Computed values

compound  space group  case  functional  bulk elastic modulus [GPa]  measured
monoclinic NiIrTi₂Si₂  No. 11  -  PBE  188  -
diamond-cubic germanium  -  -  CHGNet 0.3.0 (machine-learned potential)  59  bulk modulus 77 GPa (diamond structure, single crystal)
cubic Co₂P (dicobalt phosphide)  No. 225  -  LDA  265  -
rhombohedral AlIn₃Sb₂As₂  No. 160  -  PET-MAD-S 1.6 (machine-learned potential)  51  -
L12 Ir₃Ta  No. 221  -  PBE  325  -
cubic SrS (strontium monosulfide)  No. 225  on the lattice of SrSe  PBEsol  32  unstrained SrS (Fm-3m): bulk modulus 58 GPa (powder)
hexagonal GePbC₂  No. 187  -  rVV10  56  -
cubic PdSe₂ (palladium diselenide)  No. 205  -  r2SCAN  92  -
cubic Ba₄TeSe₃  No. 221  -  LDA  42  -
B2 ZnAu  -  -  PET-OMAD-S (machine-learned potential)  130  bulk modulus 122 GPa (neutron scattering in a pressure cell)
tetragonal SnSi₄Ge₅  No. 119  -  r2SCAN  77  -
Li8SnO6  P63cm  -  LDA  82  -